Q: What does r²SCANh give for kagome metal CsTi$_3$Bi$_5$?
A: The magnetic moment is 0.02 Bohr magnetons per atom.

Task: estimate the vdW-DF-cx result for TlSe-type thallium indium selenide.
Answer: bulk modulus B 31 GPa

Task: estimate the BLYP result for Ce$_3$Ga$_3$Ge$_2$O$_{10}$S$_3$ (P$\bar{6}$2c, hexagonal).
Answer: spin moment at the Ce site 0.93 μB

Measurements on CoI2 (P-3m1) find a = 3.96, c = 6.65 Å (CdI2 type).
Task: estimate the vdW-DF3-opt2 result for CdI2-type cobaltous iodide.
Answer: lattice parameter a 3.857 Å and cell parameter along the c axis 6.198 Å

Q: What does SCAN give for SrHfO3 (Pnma)?
A: The atomic volume is 13.5 Å³ per atom.

When TeO2 (P41212) is measured, the volume is 14.70 Å³/atom (diffraction).
Q: What does vdW-DF-cx give for alpha-TeO2 (P41212)?
A: The atomic volume is 14.4 Å³ per atom.

Measurements on ZnTe (F-43m) find a volume of 28.08 Å³/atom (diffraction).
Task: estimate the HSE06 hybrid DFT result for zinc telluride (F$\bar{4}$3m, cubic).
Answer: atomic volume 29.0 Å³ per atom

Q: What does HSE06 hybrid DFT give for B19 TiPt (Pmma)?
A: The spin moment at the Ti site is 0.43 μB.

Experiment gives PbSe (Fm-3m) a shear modulus of 25.3 GPa (rock salt, ultrasonic sound velocity), a Young's modulus of 65.2 GPa (rock salt, ultrasonic sound velocity), a Poisson's ratio of 0.27 (polycrystal, PECS sintered), a C11 of 123.7 GPa (rock salt, 298 K) and a C12 of 19.3 GPa (300 K).
Q: What does revPBE+D3 give for rock-salt lead monoselenide?
A: The isotropic modulus of rigidity is 29.9 GPa, the Young's modulus of a randomly oriented polycrystal is 75.2 GPa, the polycrystalline Poisson's ratio ν is 0.259, the elastic constant C$_{11}$ is 142 GPa, the elastic constant C$_{12}$ is 7.0 GPa and the elastic constant C$_{13}$ is 7.0 GPa.

As measured, LiCl (Fm-3m) has a static permittivity of 11.1.
Task: estimate the DFT (PBEsol) result for rock-salt lithium chloride (Fm$\bar{3}$m, cubic).
Answer: static k value 11.5

Task: estimate the r²SCAN+D3 result for CeRhAs (Pnma).
Answer: computed minimum direct band gap 0.13 eV

Q: What does OFR2 give for trinickel phosphide (I$\bar{4}$, tetragonal)?
A: The spin moment at the Ni site is 0.00 μB.

Experimentally, ZrSeS (P-3m1) has a band gap of 1.46 eV (single crystal, n-type, approximate).
Q: What does HISS give for ZrSeS (P3m1, trigonal) (geometry optimized at the r²SCAN+rVV10 level)?
A: The computed electronic band gap is 1.67 eV.

Q: What does r²SCAN with spin-orbit coupling give for rock-salt lithium hydride (geometry optimized with r2SCAN)?
A: The computed electronic band gap is 3.63 eV.

In experiments on BaSi2O5 (Pnma), the volume is 15.05 Å³/atom (diffraction).
Q: What does RPBE give for BaSi2O5 (Pnma)?
A: The atomic volume is 16.3 Å³ per atom.

Experimentally, NiF2 (P42/mnm) has a volume of 11.11 Å³/atom (diffraction).
Q: What does optB86b-vdW give for rutile nickelous fluoride (P4$_2$/mnm, tetragonal)?
A: The atomic volume is 11.2 Å³ per atom.

In the lab, KClO3 (P21/m) shows a formation enthalpy of -0.8244 eV/atom (298.15 K, National Bureau of Standards evaluation of thermochemical measurements).
Q: What does DFT (PBE) give for monoclinic KClO3 (P21/m)?
A: The formation energy per atom is -0.73 eV/atom.

As measured, Ga4SnS7 (Pc) has a band gap of 3.1 eV.
Task: estimate the an optimally tuned hybrid with spin-orbit coupling result for Ga4SnS7 (Pc) (on the r2SCAN structure).
Answer: computed electronic band gap 3.77 eV

Q: What does rVV10 give for tetragonal CsPb$_2$Br$_5$?
A: The formation energy per atom is -1.20 eV/atom.

As measured, KMnF3 (Pm-3m) has a volume of 14.70 Å³/atom (298 K, diffraction).
Q: What does revPBE+D3 give for cubic perovskite potassium trifluoromanganate (Pm$\bar{3}$m, cubic)?
A: The atomic volume is 15.5 Å³ per atom.

Measurements on ScCl3 (R-3) find a = 6.384, c = 17.78 Å (BiI3 type).
Q: What does HSE06 hybrid DFT give for scandium trichloride (R$\bar{3}$, rhombohedral)?
A: The lattice parameter a is 6.457 Å and the cell parameter along the c axis is 20.284 Å.

Q: What does DFT (PBE) give for AgVO$_2$(IO$_3$)$_2$ (Pccn, orthorhombic)?
A: The formation energy per atom is -0.82 eV/atom.

Experiment gives PdSe (P42/mbc) a = 11.565, c = 6.998 Å.
Task: estimate the r2SCAN meta-GGA result for palladium monoselenide (P4$_2$/mbc, tetragonal).
Answer: lattice parameter a 11.688 Å and cell parameter along the c axis 7.057 Å

Experimentally, NH6AsO4 (I-42d) has a volume of 9.53 Å³/atom (diffraction).
Task: estimate the HSE06+D3 result for KDP-type monoammonium arsenate.
Answer: atomic volume 9.2 Å³ per atom

In the lab, NaSi3BO8 (P-1) shows a bulk modulus of 69.8 GPa (triclinic feldspar, B ordered in T1o, single crystal, 300 K, high-pressure single-crystal X-ray diffraction).
Q: What does r²SCAN+D4, Reuss's bound, as under hydrostatic pressure give for NaSi3BO8 (P-1)?
A: The bulk modulus B is 72 GPa.

Task: estimate the DFT-LDA result for BaNd2Ti3O10 (P21/m) (remark: it relaxed far from the starting structure).
Answer: optical dielectric constant 5.44

Task: estimate the revPBE result for Ca3Cr2Si3O12 (Ia-3d) (remark: in its own antiferromagnetic order).
Answer: magnetic moment 0.00 Bohr magnetons per atom

As measured, YNi2B2C (I4/mmm) has a C11 of 284 GPa (single crystal, 300 K, ultrasonic time of flight), a C12 of 145 GPa (single crystal, 300 K, ultrasonic time of flight) and a C13 of 125 GPa (single crystal, 300 K, resonant ultrasound spectroscopy).
Task: estimate the optB86b-vdW result for yttrium nickel borocarbide (I4/mmm, tetragonal).
Answer: isotropic modulus of rigidity 75.9 GPa, Young's modulus of a randomly oriented polycrystal 201 GPa, polycrystalline Poisson's ratio ν 0.324, elastic constant C$_{11}$ 288 GPa, elastic constant C$_{12}$ 144 GPa and elastic constant C$_{13}$ 145 GPa

As measured, Ba2GdInSe5 (Cmc21) has a = 4.269, b = 18.79, c = 13.269 Å (153 K, diffraction, on the paper's own axes).
Q: What does r2SCAN meta-GGA give for Ba$_2$GdInSe$_5$ (Cmc2$_1$, orthorhombic)?
A: The lattice parameter a is 4.308 Å, the lattice parameter b is 19.059 Å and the cell parameter along the c axis is 13.442 Å.

Q: What does revPBE give for α-potassium lutetium double tungstate (remark: the highest polar mode's)?
A: The zone-center TO phonon frequency is 885 cm^-1.

When MgB2 (P6/mmm) is measured, the volume is 9.68 Å³/atom (diffraction).
Q: What does AM05 give for AlB2-type magnesium diboride?
A: The atomic volume is 9.5 Å³ per atom.

In the lab, LiClO4 (Pnma) shows a volume of 12.05 Å³/atom (diffraction).
Q: What does vdW-DF3-opt2 give for lithium perchlorate (Pnma, orthorhombic)?
A: The atomic volume is 11.7 Å³ per atom.